Calculated properties

TaC (tantalum carbide) (P3m1), at 8 GPa by PET-MAD-S 1.6 (machine-learned potential) -> cell volume per atom 14 A^3/atom; vs experimental value: TaC (Fm-3m) at ambient pressure: volume 11.04 Å³/atom (diffraction)
MgSiSb₂ (Pna2₁) by PBE+D3(BJ) -> cell volume per atom 30 A^3/atom
linzhiite (iron disilicide), +1.5% uniaxial strain along [100] by rVV10 -> cell volume per atom 13 A^3/atom; vs experimental value: unstrained FeSi2 (P4/mmm): volume 12.88 Å³/atom (diffraction)
Ga₂AlP₃ (I4̄m2), +0.5% uniaxial strain along [100] by DFT (PBEsol) -> cell volume per atom 20 A^3/atom
ScSn₂VO₆ (P4/mmm) by DFT (PBE) -> cell volume per atom 13 A^3/atom
SrPdZnGe₂ (I4̄m2) by DFT (PBE) -> cell volume per atom 20 A^3/atom
hexagonal tungsten trioxide (P6/mmm) by MACE-MPA-0 (machine-learned potential) -> cell volume per atom 16 A^3/atom; vs experimental value: volume 14.99 Å³/atom (diffraction)
CdI2-type iron(II) iodide, -3% biaxial strain in the (0001) plane by rev-vdW-DF2 -> cell volume per atom 29 A^3/atom
Mg (magnesium) (Im3̄m) by DFT (PBEsol) -> cell volume per atom 22 A^3/atom; vs experimental value: Mg (P63/mmc): volume 23.24 Å³/atom (diffraction)
LaYAl₂O₆ (R32), -1% uniaxial strain along [0001] by DFT (r2SCAN) -> cell volume per atom 10 A^3/atom
SiGe (P3m1), +3% biaxial strain in the (11-20) plane by GFN1-xTB (tight binding) -> cell volume per atom 24 A^3/atom
Al₂SeS (P6̄m2), at 4 GPa by r2SCAN+D3(BJ) -> cell volume per atom 21 A^3/atom
SrHfSb₂S₂ (P4mm) by DFT (r2SCAN) -> cell volume per atom 24 A^3/atom
MgZnO₂ (R3m), -3% biaxial strain in the (0001) plane by DFT (PBE) -> cell volume per atom 12 A^3/atom
Co₃NiSi₈ (C2/m), +0.8% biaxial strain in the (100) plane by PET-OMat-S (machine-learned potential) -> cell volume per atom 13 A^3/atom
VPtSe₄ (P3̄m1) by rev-vdW-DF2 -> cell volume per atom 21 A^3/atom
TiSiC₂ (R3m), -1% biaxial strain in the (0001) plane by PET-MAD-S 1.6+D3(BJ) (machine-learned potential) -> cell volume per atom 11 A^3/atom
RuCo₃GeSi₃ (R3), +0.75% biaxial strain in the (0001) plane by PET-OMat-S (machine-learned potential) -> cell volume per atom 12 A^3/atom
CuGaSeTe (Cc), +1% biaxial strain in the (100) plane by DFT (PBE) -> cell volume per atom 26 A^3/atom
MnRhAg2 (Fm-3m), at 3 GPa by DFT (PBE) (remark: doubtful) -> cell volume per atom 16 A^3/atom
Ba₃V₃C₂O₁₂ (P6̄2m) by PBE+U -> cell volume per atom 14 A^3/atom
Ga₅AlP₆ (P31m) by PET-OMat-S (machine-learned potential) -> cell volume per atom 21 A^3/atom
Ge₃HfF₁₀ (Pmmm) by AM05 -> cell volume per atom 12 A^3/atom
Lu2CoGa8 (P4/mmm) by PW91 -> cell volume per atom 18 A^3/atom
HgCdSe₂ (P3m1) by DFT (PBEsol) -> cell volume per atom 29 A^3/atom
TaNb₅P₆ (P6̄) by DFT (r2SCAN) -> cell volume per atom 18 A^3/atom
TiMoS₂Te₂ (P6̄m2), +0.75% biaxial strain in the (0001) plane by DFT (LDA) -> cell volume per atom 21 A^3/atom
AlBN₂ (Amm2), at 1 GPa by vdW-DF-cx -> cell volume per atom 10 A^3/atom
Pb₂ZrSnO₆ (I4mm) by PET-OMat-S (machine-learned potential) -> cell volume per atom 15 A^3/atom
ScPb₂NbO₆ (P4/mmm) by DFT (r2SCAN) -> cell volume per atom 13 A^3/atom
Ag₅Ti₂F₁₃ (C2/m), +1% biaxial strain in the (001) plane by DFT (PBE) -> cell volume per atom 15 A^3/atom
In₄PO₄I (C2/m), +2% uniaxial strain along [100] by DFT (r2SCAN) -> cell volume per atom 19 A^3/atom